First-principles data

Formula; Symmetry; Case; expt.; Functional; Theoretical largest gap near EF [eV]; Theoretical highest occupied to lowest unoccupied eigenvalue gap [eV]
Sc2Ga2GeO8; C2/m; neutral Sc interstitial, 26-atom host supercell; -; AM05; 1.513; 0.049
CsCdBr3; P63/mmc; Zn dopant on a Cd site, 1 out of 12; undoped CsCdBr3 (P63/mmc): optical gap 4.1 eV (experimental value quoted from earlier work); DSH; 5.848; 5.848
Ba2SrO3; Fddd; Cl dopant on an O site (site 1 of 2), 1 out of 12; -; hybrid DFT (HSE06); 3.435; 0.000
K2SrThSe4; P2/m; La dopant on a Th site, 1 out of 4; -; hybrid DFT (HSE06); 2.920; 0.000